Task: estimate the DFT (LDA) result for CdHg in P-6m2.
Answer: volume 19.6 Å3/atom

Task: estimate the DFT (r2SCAN) result for Ni3Au3Sn2 in R-3m (+0.75% biaxial strain in the (11-20) plane).
Answer: volume 16.3 Å3/atom

Task: estimate the DFT (r2SCAN) result for Sn in Pm-3m.
Answer: volume 28.6 Å3/atom
In the lab, Sn (I41/amd) shows a volume of 27.05 Å³/atom (diffraction).

Task: estimate the GFN1-xTB (tight binding) result for α-Ga2O3 in R-3c (-1.5% biaxial strain in the (11-20) plane).
Answer: volume 10.3 Å3/atom
In experiments on unstrained Ga2O3 (C2/m), the volume is 10.44 Å³/atom (273 K, diffraction).